Simulation summary

LDA predicts that NpH3 (#164) (+3.6% biaxial strain in the (0001) plane) (remark: doubtful: the result may have an error that comes from the set-up or the analysis) has a largest local magnetic moment (spin contribution) of 2.793 μB. r2SCAN gives CrIBr2 (#5) (spins alternating (001) planes) a largest local magnetic moment (spin contribution) of 3.010 μB. HSE06 predicts that Tl4MnPbF12 (R-3m) (at 6 GPa) has a largest local magnetic moment (spin contribution) of 2.849 μB. In the lab, Sr3Fe3Si2NbO14 (P321) shows an ordered moment of 3.87 μB (for Fe, 1.8 K, neutron powder diffraction). LDA predicts that Sr3Fe3Si2NbO14 (P321) (spins 120° order) (remark: doubtful: differences from other cells or methods may come from unequal k-meshes, smearings or other settings) has a largest local magnetic moment (spin contribution) of 3.790 μB.